Calculated properties

Mg-La-Y compound MgLaY [I4mm]; DFT (PBEsol); volume per atom: 30 Å³/atom
Nb-Rh-Al compound NbRh₂Al₃ [P4/mmm], Hg_Al (8-fold site), sublattice concentration 1/12; HSE06 hybrid DFT; D(E) averaged from about 0.4 eV below to about 0.4 eV above EF: 0.274 states/eV per atom
wolframite-type MgMoO₄, Ti_Mo, sublattice concentration 1/4; r2SCAN+D3(BJ)-ATM; ΔE_sub: 1.3 eV
oxide argyrodite BrLi₆O₅P, Oᵢ⁰, 52-atom supercell; TASK; total spin moment per cell: 2 Bohr magnetons; maximum local spin moment: 1.297 Bohr magnetons
La3Ni2Ge2 [Immm], (100) surface, 6.4 Å film; r2SCAN meta-GGA; D(E) averaged from about 0.2 eV below to about 0.2 eV above EF: 0.808 states/eV per atom
Zr₄RuAlC₂ (zirconium ruthenium aluminum carbide) [P6̄m2]; DFT-LDA (remark: doubtful: it includes the strain energy of another functional's geometry); E_f: -0.6 eV per atom
Fe-Co-Ga compound FeCo₆Ga₅ [Cmmm], (010) slab, 12.1-Å-thick slab; r2SCAN meta-GGA (remark: doubtful: it includes the strain energy of another functional's geometry); surface energy γ: 1.5 J/m^2
Ba₃ZrTi₂O₉ (barium zirconium titanium oxide) [P3̄m1], Zr_Ba⁰ (site 2 of 2), 30-atom supercell; DFT (PBEsol) (remark: doubtful: the moment doesn't fit the electron count, so bands are partly filled on this k-mesh); total spin moment per cell: 0.751 Bohr magnetons; maximum local spin moment: 0.211 Bohr magnetons
ordered Ba₂.₅Ca₀.₅Mg₂(101) slab [P4/mmm], 12.7-Å-thick slab; DFT (PBEsol) (remark: doubtful); D(E) averaged from about 0.2 eV below to about 0.2 eV above EF: 1.239 states/eV per atom
TaNb₂Mo₂Si₁₀ (tantalum niobium molybdenum silicide) [Fmmm], Ta_Nb⁰, relative to the pure elements, supercell of 45 atoms; DFT (PBEsol); ΔEf: 0.2 eV
Ag₂Cr₂TiSe₆ (silver chromium titanium selenide) [P3̄1m], (101̄0) slab, 10.8-Å-thick slab; HSE06 hybrid DFT (remark: doubtful: it includes the strain energy of another functional's geometry); surface energy γ: 0.6 J/m^2
M'-type O₄TaY, Ir_Ta, sublattice concentration 1/4; HSE06 hybrid DFT; computed maximum gap around the Fermi energy: 1.759 eV; computed electronic gap between occupied and empty levels: 1.551 eV; total spin moment per cell: 2 Bohr magnetons; maximum local spin moment: 0.938 Bohr magnetons; vs measured: O4TaY (P2/c): optical gap = 5.1 eV (at an unstated temperature, from absorption and luminescence, on a powder)